Calculated properties

compound, space group, case, method, remark, result, experiment
2H-tantalum ditelluride, -, -, r²SCAN+rVV10, -, ρ 8.74 g/cm3; DOS at EF 0.429 per eV per atom, "TaTe2 (monoclinic, C2/m): density 9.4 g/cm³ (298 K)"
"NV⁻ in diamond with side Si at (+0.8, +0.8, 0)% strain, 0.7% ¹³C and 10% ²⁹Si", -, -, "Our DFT code (PBE, 216 sites) and PyCCE", -, number of nuclear memories per center 0.322; FID time T2* 2.59 µs; Hahn-echo T2 1.41 ms, -
AlTaO4, I41md, -, DFT (r2SCAN), -, magnetization M 0.00 μ_B/atom, -
"CuScO2 (dopant: Mg, doping density: 10^17.8/cm³, growth: 450 °C at anion share 0 and Cu share 1)", -, -, VASP (PBEsol with hybrid band edges), -, log₁₀(p/cm⁻³) 17.18; log10 of the compensating charge concentration in cm⁻³ 15.3; chemical-potential supersaturation -0.0746 eV, -
CuBS2, "I-42d, #122", -, hybrid DFT (HSE06), -, calculated minimum direct band gap 2.76 eV, "band gap 3.61 eV (powder, UV-Vis diffuse reflectance)"
"SiHMe2(NHiPr), 150 °C", -, -, our DFT code (PBE-D3), -, reaction energy on the oxide surface -0.64 eV; log10(coated area/total area) for the slower surface -7.36, -
"sodium-doped SnS with a dopant concentration of 10^18.35 cm⁻³, annealed at 250 °C after growth at 250 °C, an anion share of 1 and a hydrogen partial pressure of 10^−2 bar", -, -, HSE (33% exact exchange) defect energies in mass action, "hydrogen from H2 or its compound with the anion, whichever gives it the lower chemical potential; in holes, at the solubility limit", log10 of the doping limit in cm⁻³ 18.73, -
"Si: silicon with 1 B, 1 P and 1 H added, and 1 Si removed, in charge state +1, structure 3f1442", -, -, our DFT code (PBEsol), -, E − E_start -0.64 eV, -
Dy3Ni6Al2, "Im-3m, #229", -, DFT (r2SCAN), -, cell volume per atom 15.7 Å³/atom, volume 16.12 Å³/atom (diffraction)
NaMgCl3, "R-3, #148", -, r²SCAN+rVV10, -, cell volume per atom 22.3 Å³/atom, -
cuprous bromide-IV, -, -, r²SCAN+D4, -, ρ 5.51 g/cm3; decomposition energy ΔEd (compound minus competing phases) 55 meV atom⁻¹, CuBr (F-43m): density 5.05 g/cm³
CdCl2, C2/m, -, hybrid DFT (HSE06), -, calculated electronic band gap 4.41 eV, "CdCl2 (R-3m): band gap 6.4 eV (single crystal, near-normal-incidence reflectance)"
0.09% Ta-doped Cu with 200 nm grains and Σ5(100) twist GBs, -, -, "PBE activation and segregation energies in a Korhonen-type stress, solute and void model", -, log₁₀(τ/h) 4.51, -
Pb2WO5, "C2/m, #12", -, hybrid DFT (HSE06), -, calculated electronic band gap 3.99 eV, "optical gap 3.9 eV (at an unstated temperature, by ultraviolet and visible reflectance, on a powder)"
Ca5YPt2, "P-1, #2", -, DFT (r2SCAN), -, E_form -0.65 eV atom⁻¹, -
Na4MgGe2Se6, "C2, #5", -, r²SCAN+rVV10, -, cell volume per atom 23.6 Å³/atom, -
Au3Pd/Re(0001) surface (T = 0 °C), -, -, RPBE, -, εd − EF -3.82 eV; lowest swap energy with the first subsurface layer 0.53 eV; adsorption energy of CO -0.743 eV, -
rock salt zirconium monosulfide, "Fm-3m, #225", -, DFT (r2SCAN), -, E_form -1.56 eV atom⁻¹, -
LiMg3, "P4/mmm, #123", -, DFT (r2SCAN), -, ρ 1.58 g/cm3; decomposition energy ΔEd (compound minus competing phases) 1 meV atom⁻¹; cohesive energy per atom 1.72 eV atom⁻¹; DOS at EF 0.30 per eV per atom, -
"TiN on 1.9 nm HfO2 and 0.7 nm SiO2, oxygen plane with 3 N, contact plane with 4 Ga", -, -, Tsu-Esaki tunnelling with the PBEsol/HSE06 barrier and PBEsol band mass, -, log₁₀ Jg -5.64 A/cm², -
LiGaSi2N4, "I-4, #82", -, DFT (r2SCAN), -, ρ 3.99 g/cm3; decomposition energy ΔEd (compound minus competing phases) 26 meV atom⁻¹; cohesive energy per atom 5.24 eV atom⁻¹, -
Na3Cu3Se2S, "Cmcm, #63", -, hybrid DFT (HSE06), -, calculated minimum direct band gap 1.36 eV, -
NiPS, "P213, #198", -, DFT (PBE), -, ρ 4.73 g/cm3; decomposition energy ΔEd (compound minus competing phases) 17 meV atom⁻¹; cohesive energy per atom 4.14 eV atom⁻¹; DOS at EF 0.58 per eV per atom, -
orthorhombic potassium cadmium fluoride, -, -, r²SCAN+rVV10, -, cell volume per atom 15.9 Å³/atom, volume 16.13 Å³/atom (diffraction)
ordered AgGaTe1.2S0.8, "C222, #21", -, r²SCAN+rVV10, -, decomposition energy ΔEd (compound minus competing phases) 38 meV atom⁻¹, -
LuZrSb, "P4/nmm, #129", -, DFT (PBE), -, cell volume per atom 24.6 Å³/atom, -
LaThSiI, P3m1, -, DFT (r2SCAN), the magnetic order is undecided, highest magnetic moment on any atom 0.06 Bohr magnetons; magnetic polarization J 0.00 T; magnitude of the spin polarisation P at the Fermi energy 15 %; E(lowest non-FM order) − E(FM) 1 meV per magnetic atom, -
tungsten difluoride dioxide (WO2F2), "Fmm2, #42", -, HSE06+D3, -, calculated electronic band gap 4.41 eV, -
MgRuSi, "P4/nmm, #129", -, DFT (r2SCAN), -, cell volume per atom 16.7 Å³/atom, -
LaPd2Si, "Pnma, #62", (011) surface, DFT (r2SCAN), -, E_surf 1.02 J/m2, -
LuCu3S3, "R-3, #148", -, DFT (r2SCAN), -, cell volume per atom 17.0 Å³/atom, -
Lu2PoO2, "I4/mmm, #139", "(001) surface, same orientation, cut at a different position", r²SCAN+rVV10, may be polar, E_surf 1.52 J/m2, -